{"formula": "Nb3Ta3HfC7", "sg": "R3m, No. 160", "xc": "SevenNet-0 (machine-learned potential)", "average volume per atom [Å³ per atom]": 11.5}
{"formula": "corundum-type In2O3", "sg": "R-3c", "case": "+4.5% shear strain between [1-100] and [11-20]", "xc": "PET-MAD-S 1.6 (machine-learned potential)", "strain energy per atom [meV per atom]": 5.628, "shear stress τ [GPa]": 3.163}
{"formula": "AuAsSe", "sg": "P21/m, No. 11", "case": "under 6 GPa", "xc": "LDA", "remark": "doubtful", "electronic density of states near the Fermi level (within about 0.2 eV) [states/eV per atom]": 0.347}
{"formula": "Zn2Rh4HfMg", "sg": "I4mm, No. 107", "xc": "LDA", "remark": "doubtful: it includes the strain energy of another functional's geometry", "energy measured from that of the P4/mmm ordering with an unlike-pair fraction of 100% [meV per atom]": 0.722}
{"formula": "In4Ge4Te3S", "sg": "Pm, No. 6", "xc": "PET-OMat-S+D3(BJ) (machine-learned potential)", "remark": "without LO-TO splitting", "top zone-centre optical mode [cm-1]": 262}
{"formula": "SrNaSb", "sg": "P63/mmc, No. 194", "xc": "HSE12", "calculated smallest direct gap [eV]": 0.474, "directionally averaged hole effective mass (harmonic mean) [m₀]": 0.144}
{"formula": "coesite (SiO2)", "sg": "C2/c", "case": "-1% biaxial strain in the (100) plane", "measured": "unstrained SiO2 (C2/c): volume 11.45 Å³/atom (diffraction)", "xc": "PBEsol", "average volume per atom [Å³ per atom]": 11.4}
{"formula": "ZrHf4Se8Te2", "sg": "P3m1, No. 156", "xc": "HSE06", "remark": "doubtful: it includes the strain energy of another functional's geometry", "E_f [eV atom⁻¹]": -1.43}
{"formula": "Pt2Ge3Se5", "sg": "R-3m, No. 166", "xc": "PBEsol", "remark": "doubtful", "electronic density of states near the Fermi level (within about 0.2 eV) [states/eV per atom]": 0.436}
{"formula": "Al2GaAs3", "sg": "P3m1, No. 156", "case": "(0001) biaxial strain, ε = +3.6%", "xc": "TPSSh", "calculated electronic band gap [eV]": 1.25}
{"formula": "Pb4Zn4S7Se", "sg": "P3m1", "case": "on the lattice of Pb4Cd4S7Se", "xc": "HSE06", "calculated smallest direct gap [eV]": 1.281}
{"formula": "AlScMgTe4", "sg": "I-4, No. 82", "case": "ε = +1% along [110], all other strain components zero", "xc": "GLLB-SC", "remark": "doubtful", "directionally averaged hole effective mass (harmonic mean) [m₀]": 1.033}
{"formula": "LaY3Ge2Mo2O16", "sg": "C2, No. 5", "xc": "PBEsol", "remark": "doubtful", "directionally averaged hole effective mass (harmonic mean) [m₀]": 3.697}
{"formula": "TaHf2Te6", "sg": "C2/m, No. 12", "xc": "PET-OMat-S (machine-learned potential)", "remark": "doubtful: it includes the strain energy of another functional's geometry", "E_f [eV atom⁻¹]": -0.65}
{"formula": "Ca2Si3O8", "sg": "C2/m, No. 12", "xc": "WC", "remark": "doubtful: it includes the strain energy of another functional's geometry", "E_f [eV atom⁻¹]": -3.06}
{"formula": "UNaO4", "sg": "R-3m, No. 166", "case": "(0001) biaxial strain, ε = +2.4%", "measured": "unstrained UNaO4 (R-3m): volume 13.28 Å³/atom (diffraction)", "xc": "rVV10+SOC", "average volume per atom [Å³ per atom]": 13.8}